Calculated properties

PET-OMAD-S (machine-learned potential) run on MoSSe, sheet, +2.4% biaxial strain in its plane finished: energy relative to the unstrained cell = 15.70 meV/atom, mean in-plane stress, positive in tension = 3.369 N/m
PBE run on NaCo5O3F5 (Cm, #8), uniaxial strain ε = -1.5% along [010] (remark: not the ground state) finished: longest distance from O to its first shell of neighbours = 2.041 Å, mean transverse strain = 0.458 %
PBE run on GeBi2Se2Te2, two-dimensional structure, uniaxially strained in-plane by +2%, normal to a shortest lattice vector finished: energy relative to the unstrained cell = 1.944 meV/atom, uniaxial stress, positive in tension = 1.492 N/m
SCAN run on MoN (I4/mmm) finished: mean Fermi velocity = 4.967 10⁵ m/s
r2SCAN run on Li8S3O (Pm-3m) finished: electron effective mass = 0.46 electron masses
PBE+D3(BJ) run on GaVS2Se2 (P-4m2), -1.5% biaxial strain in the (001) plane finished: strain normal to the (001) plane = 1.027 %
rev-vdW-DF2 run on ordered Sn0.5Ge0.5Se0.75Te0.25 (Pm, #6) finished: lowest optical phonon at the zone centre (negative if imaginary) = 26.81 cm⁻¹
GFN1-xTB (tight binding) run on SnSi2Ge3 (I-4m2), -1.5% biaxial strain in the (001) plane finished: volume = 24.2 Å³ per atom
PBE run on ordered AlP0.25As0.5Sb0.25 (R3m, #160) finished: volume = 24.4 Å³ per atom
PBE run on TiTaO4 (P-4m2, #115), keeping the YTaO4 lattice finished: magnetic moment = 0.15 μB per atom
PW91 run on ordered Zr0.5Ti1.5Te2P, two-dimensional structure, strained +4.5% along both in-plane axes finished: work function = 5.10 eV
PBE run on L12 Pd3Fe (Pm-3m, #221) finished: density of states within about 0.2 eV of the Fermi level = 0.915 states/eV per atom, mean Fermi velocity = 2.941 10⁵ m/s, spin polarisation near the Fermi level = -50.33 %, largest spin moment on one atom = 3.292 μB; vs experimental value: ordered moment = 2.86 μB (for Fe, ordered alloy, neutron diffraction)
PBE run on NaSr4Fe10P10 (I4/m, #87) finished: lattice constant a = 8.501 Å, lattice constant c = 11.34 Å
PBE run on HfTi2TaO8 (Pmmm, #47) finished: formation energy = -3.04 eV per atom
TPSS run on PbSeO4 (lead(II) selenate) (C2/c, #15) finished: theoretical band gap = 3.53 eV; vs experimental value: PbSeO4 (P21/c): band gap = 4.3 eV (powder, diffuse reflectance)
PET-OMat-S (machine-learned potential) run on Fe2CoPd (Cmmm) finished: formation energy = 0.01 eV per atom
LAK run on InAl2N3 (Cc, #9) finished: electron effective mass = 0.28 electron masses
vdW-DF-cx run on FePtPdNi (R3m, #160), (10-10) plane strained biaxially by -2% finished: magnetic moment = 0.97 μB per atom
rigid-ion Morse (force field) run on SiO2 (silicon dioxide) (I4/mmm, #139), under an applied pressure of 9 GPa finished: volume = 16.5 Å³ per atom; vs experimental value: SiO2 (P3221) at ambient pressure: volume = 12.56 Å³/atom (298 K, diffraction)
r2SCAN run on SrAl2HfO6 (R32, #155) (remark: doubtful) finished: hole mass (harmonic mean over directions) = 1.929 m_e
LDA run on YScInN3 (I4mm, #107), (100) plane strained biaxially by -3% finished: theoretical band gap = 0.40 eV
MACE-MPA-0 (machine-learned potential) run on cubic strontium manganese trioxide, under an applied pressure of 4.5 GPa finished: bulk modulus = 146 GPa; vs experimental value: SrMnO3 (4-layer polytype, P63/mmc) at ambient pressure: bulk modulus = 115.6 GPa (powder, synchrotron XRD in diamond anvil cell)
r2SCAN run on NbMoCo (Ima2, #46) finished: volume = 14.6 Å³ per atom
WC run on GaP (gallium(III) phosphide) (P63/mmc, #194) (remark: doubtful: it includes the strain energy of another functional's geometry) finished: energy relative to the zinc blende structure = 391.3 meV/atom
PBE run on HfTaSe4, two-dimensional structure finished: work function = 4.92 eV
PBE run on FeClI, two-dimensional structure (remark: doubtful) finished: work function = 5.25 eV
r2SCAN+SOC run on MoRuN (I-4m2, #119) finished: theoretical band gap = 0.00 eV
PET-MAD-S 1.6 (machine-learned potential) run on Sc5Y2N7 (R-3m) finished: elastic constant C44 = 149.3 GPa, Poisson's ratio (Hill average) = 0.170, longitudinal speed of sound in a polycrystal = 8.732 km/s, transverse speed of sound in a polycrystal = 5.505 km/s, elastic Debye temperature = 783.1 K
PBEsol run on Mn6FeNi (Pm-3, #200) (remark: doubtful) finished: theoretical band gap = 0.00 eV
PBEsol run on In2AlAs3 (Pm) finished: volume = 26.3 Å³ per atom
r2SCAN run on Hf3W3C5 (Cm), +1.5% biaxial strain in the (001) plane finished: lattice constant a = 5.557 Å, lattice constant b = 9.609 Å, lattice constant c = 5.459 Å, density = 13.91 g/cm³, mean distance to the nearest neighbour = 2.127 Å, shortest distance from W to its first shell of neighbours = 2.061 Å
HSE06 run on PbSnBr6 (R3, #146) finished: theoretical smallest direct gap = 2.525 eV